rigid-ion Morse (force field) gives Mg1 O6 Sr1 Ti2 (space group Fm-3m, #225) (remark: without LO-TO splitting) a highest optical phonon frequency at Γ of 916 cm-1.

CHGNet 0.3.0 (machine-learned potential) gives LiTiWO5 (space group Amm2) (remark: without LO-TO splitting) a highest optical phonon frequency at Γ of 680 cm-1.

PET-OMat-S (machine-learned potential) predicts that spinel CdCr2S4 (ε_biax = +0.75% in the (001) plane) (remark: without LO-TO splitting) has a highest optical phonon frequency at Γ of 367 cm-1. Measurements on unstrained CdCr2S4 (cubic spinel, Fd-3m) find a highest zone-centre phonon of 396 cm⁻¹ (single crystal, Raman scattering).

PBE predicts that B2 TiRu (space group Pm-3m, #221) (ε_[110] = +1.2%, uniaxial) (remark: without LO-TO splitting) has a highest optical phonon frequency at Γ of 222 cm-1.